* AgCu2SbTe4 (space group I-42m), external pressure of 4 GPa: optB86b-vdW density of electronic states g(E) within roughly 0.2 eV on either side of the Fermi level 0.181 states/eV per atom
* VTaP2 (space group Imm2): r2SCAN density of electronic states g(E) within roughly 0.2 eV on either side of the Fermi level 0.215 states/eV per atom, mean Fermi velocity ⟨vF⟩ 2.667 10⁵ m/s
* MgPt6Al (space group P4/mmm): PBEsol electron-phonon resistivity at 300 K 17 μΩ·cm
* ZrGe3Si2N8 (space group R-3m): HSE06 calculated Eg 2.5 eV
* AuBiIn (space group F-43m): BEEF-vdW V/N 29 Å3/atom
* SrGa2O4 (space group C2): DD-RSH-CAM calculated minimum direct band gap 6.705 eV
* LaTaN2O (space group Fmm2): PBEsol lowest q = 0 optical phonon frequency ν_opt (minus sign if imaginary) -33.22 1/cm, ε∞ (isotropic average) 10.45, static refractive index n(0) averaged over directions 3.233
* IrCuAl4 (space group R-3m): r2SCAN density of electronic states g(E) within roughly 0.2 eV on either side of the Fermi level 0.321 states/eV per atom, direction-averaged Drude plasma frequency 6.489 eV, ħω_p,ab 6.855 eV, Drude plasma energy ħω_p along the c axis 5.685 eV, direction-averaged ρλ 11.23 10⁻¹⁶ Ω m², ρλ figure of merit for basal-plane transport 10.12 10⁻¹⁶ Ω m²
* In3GaAl2N6 (space group P3m1), -1.2% isotropic strain within the (0001) plane: HSE06 relative change in the (0001) interplanar spacing 0.700 %
* In5As3Sb2 (space group Imm2): r2SCAN calculated Eg 0.0 eV [lab value: InAs0.6Sb0.4 (random alloy without CuPt ordering, F-43m): band gap = 0.12 eV (film, 13 K, photoluminescence)]
* Be4S3O (space group P-43m): AM05 lowest q = 0 optical phonon frequency ν_opt (minus sign if imaginary) 239.4 1/cm, ε∞ (isotropic average) 5.229, static refractive index n(0) averaged over directions 2.287, birefringence (ne − no) 0.000
* Pt4AgTiCu4 (space group Pmmm), -1.5% biaxial strain in the (100) plane: HSE06 density of electronic states g(E) within roughly 0.2 eV on either side of the Fermi level 0.296 states/eV per atom, strain energy 3.984 meV per atom, average in-plane stress (tensile positive) -2.778 GPa
* CdZn4Te5 (space group P3m1): bond-order (force field) (remark: without LO-TO splitting) highest-frequency Γ mode without LO–TO splitting 237 1/cm
* SrNiBr6 (space group R-3m): PBEsol+DMFT largest local d moment surviving at long times in the paramagnet 0.035 Bohr magnetons, max. instantaneous d moment 1.062 Bohr magnetons
* Y4Sb2S3 (space group P-3m1): rVV10 compression modulus 39 GPa
* Pb2TiHfO6 (space group P4mm): SCAN calculated minimum direct band gap 2.518 eV
* SrCuRuGe2 (space group I-4m2): PBEsol (remark: without LO-TO splitting) highest-frequency Γ mode without LO–TO splitting 252 1/cm
* Mn3FeNi2 (space group P4/mmm), +3% isotropic strain within the (110) plane: PBEsol total magnetic moment per atom 2.0 μ_B/atom
* Ti2Al (space group P-62m): r2SCAN V/N 17 Å3/atom
* Ti3MoIr2 (space group Cmmm), -0.5% isotropic strain within the (001) plane: HISS V/N 15 Å3/atom
* La2InS4Cl (space group C2/m): WC E_form -1.8 eV atom⁻¹
* HfTa3C4 (space group Pm-3m): HSE06 (remark: doubtful: it includes the strain energy of another functional's geometry) E_form -0.8 eV atom⁻¹
* Nb5Sn (space group Cmmm): r2SCAN E_form -0.1 eV atom⁻¹
* MgPdCuGe (space group F-43m): PBEsol lowest q = 0 optical phonon frequency ν_opt (minus sign if imaginary) 95.05 1/cm